r²SCAN predicts that defect chalcopyrite cadmium gallium sulfide (No. 82) has an atomic volume of 22.8 Å³/atom. In the lab, it shows a volume of 22.37 Å³/atom (diffraction).
optB86b-vdW gives caesium bismuth telluride (No. 12) an atomic volume of 37.0 Å³/atom. In experiments on it, the volume is 36.49 Å³/atom (293 K, diffraction).
HSE predicts that Cs2CrO4 (Pnma) has an atomic volume of 21.9 Å³/atom. Measurements on Cs2CrO4 (Pnma) find a volume of 20.71 Å³/atom (diffraction).
r2SCAN+rVV10 gives cubic spinel trigermanium tetranitride an atomic volume of 9.8 Å³/atom.
revPBE predicts that Ba3Cr2O8 (R-3m) has an atomic volume of 16.6 Å³/atom. In the lab, it shows a volume of 15.74 Å³/atom (diffraction).
PBE+D3 gives ZrPd (Cmcm) an atomic volume of 18.4 Å³/atom.
rev-vdW-DF2 predicts that pyrochlore lanthanum zirconium oxide has an atomic volume of 14.3 Å³/atom. As measured, La2Zr2O7 (Fd-3m) has a volume of 14.26 Å³/atom (diffraction).
GGA-PBE predicts that 3R-zirconium(II) chloride has an atomic volume of 25.3 Å³/atom. In experiments on it, the volume is 21.33 Å³/atom (diffraction).